## MgAl2O4 spinel (space group Fd-3m), -2.4% biaxial strain in the (111) plane
r2SCAN results
atomic volume: 9.1 Å³/atom
experiment: unstrained MgAl2O4 (Fd-3m): volume 9.87 Å³/atom (diffraction)

## ScBiSb2Se2Te4 (space group Pm), +0.5% biaxial strain in the (010) plane
r2SCAN+D3(BJ) results
atomic volume: 31.1 Å³/atom

## rubidium lithium tin chloride RbLiSnCl6 (space group P312), biaxial ε∥ = -0.8%, (0001) plane
r2SCAN results
atomic volume: 29.9 Å³/atom

## Ti-Ta-Cu compound TiTaCu (space group P4/nmm)
optPBE-vdW results
atomic volume: 15.9 Å³/atom

## Hf2Zr4Ni5Ru (space group I4mm)
PBEsol results
atomic volume: 16.0 Å³/atom

## CaOsO4 (space group I41/a)
SevenNet-0 (machine-learned potential) results
atomic volume: 13.6 Å³/atom

## copper cadmium gallium selenide CuCd2GaSe4 (space group I-42m)
PET-OMAD-S (machine-learned potential) results
atomic volume: 24.6 Å³/atom

## L12 Pt3Pb (space group Pm-3m)
HISS+SOC results
atomic volume: 16.7 Å³/atom
experiment: volume 16.71 Å³/atom (diffraction)